Simulation summary

We ran r2SCAN on pyrite-type MgSe2 and found that its bulk modulus B0 is 55 GPa.
We ran r2SCAN on Cs15RbSn8Br12Cl36 (Pmm2) and found that its bulk modulus B0 is 12 GPa.
We ran r2SCAN on Ni5Al6O14 (Cmmm) and found that its bulk modulus B0 is 208 GPa.
We ran r2SCAN on the strontium nickel silicide SrNi2Si (R-3m) and found that its bulk modulus B0 is 86 GPa.
When Mg2ZnIn2GaAs3Se3 (Pmm2) is calculated with r2SCAN, the bulk modulus B0 is 57 GPa.
We ran r2SCAN on Be4B6O12S (I-43m) and found that its bulk modulus B0 is 207 GPa.
When Sc3B3N (P-3m1) is calculated with r2SCAN, the bulk modulus B0 is 163 GPa.
When the zinc gallium telluride Zn4Ga2Te5 (I4_1/amd) is calculated with r²SCAN+rVV10, the bulk modulus B0 is 51 GPa.
When the cadmium aluminum telluride CdAl2Te4 (Pmm2) is calculated with r²SCAN+rVV10, the bulk modulus B0 is 32 GPa.
When Sr3P2 (strontium phosphide) (I-42d) is calculated with r²SCAN+rVV10, the bulk modulus B0 is 38 GPa.
We ran r2SCAN on the strontium manganese oxide Sr3Mn2O7 (I4/mmm) and found that its bulk modulus B0 is 154 GPa.
When TaRuOsIn intermetallic (F-43m) is calculated with r²SCAN+rVV10, the bulk modulus B0 is 263 GPa.
We ran r2SCAN on Ho8Bi3O8Te (P-3m1) and found that its bulk modulus B0 is 106 GPa.
When InGeSe3 (R-3) is calculated with r²SCAN+rVV10, the bulk modulus B0 is 32 GPa.
When B2 CoAl (Pm-3m) is calculated with r2SCAN, the bulk modulus B0 is 177 GPa. Measurements on it find a bulk modulus of 162 GPa.
We ran r2SCAN on the scandium technetium carbide Sc3TcC4 (Immm) and found that its bulk modulus B0 is 191 GPa.